Calculated properties

In3Ra2BaSi3H3 in No. 146 / PBEsol / θD from the mean sound velocity 268.2 K
Mn3MoHf2 in No. 166 / r²SCAN (remark: doubtful) / ΔEf -0.14 eV per atom
Au2BaP2 in No. 139 / r²SCAN / volume per atom 21.3 Å³/atom
GaAlS2Se in No. 36 / MACE-MPA-0+D3(BJ) (machine-learned potential) / ΔEf -0.90 eV per atom
Pt2Mo2Se5Te3 in No. 156 / r²SCAN+rVV10 / ΔEf -0.30 eV per atom
In4NPSb2 in No. 160, biaxial ε∥ = -3%, (0001) plane / MACE-MPA-0 (machine-learned potential) / E_strained − E_unstrained 12.32 meV atom⁻¹ / mean in-plane normal stress in the tension-positive convention -2.278 GPa
MgGeH6 in No. 148 / r²SCAN+D3(BJ) / calculated direct band gap 1.203 eV
Cs2KCrF6 in Fm-3m / PBEsol / volume per atom 17.9 Å³/atom; vs measured: volume = 18.25 Å³/atom (diffraction)